Computed values

HSE06 hybrid DFT run on Sc3In3AlN7 (R3m) finished: calculated minimum direct band gap = 2.859 eV, harmonic mean of the directional hole effective masses = 0.525 m_0
DFT (PBEsol) run on La2Ir2Au (Immm) finished: V/N = 21.8 Å^3/atom
DFT (PBEsol) run on CuSc2AsS2 (I-4m2) finished: C44 = -2.95 GPa
DFT (PBEsol) run on hcp Cd (P63/mmc) finished: Hill shear modulus = 20.18 GPa, modulus of elasticity (Hill average) = 53.74 GPa, C11 = 126.2 GPa, C12 = 56.51 GPa, C13 = 35.76 GPa, C33 = 46.21 GPa; vs measured: shear modulus = 24.1 GPa, Young's modulus = 51 GPa (hcp, polycrystal), C11 = 116 GPa (hcp, single crystal), C12 = 39.5 GPa (single crystal, 300 K), C13 = 39.9 GPa (hexagonal, single crystal, 300 K), C33 = 50.85 GPa (single crystal, 300 K)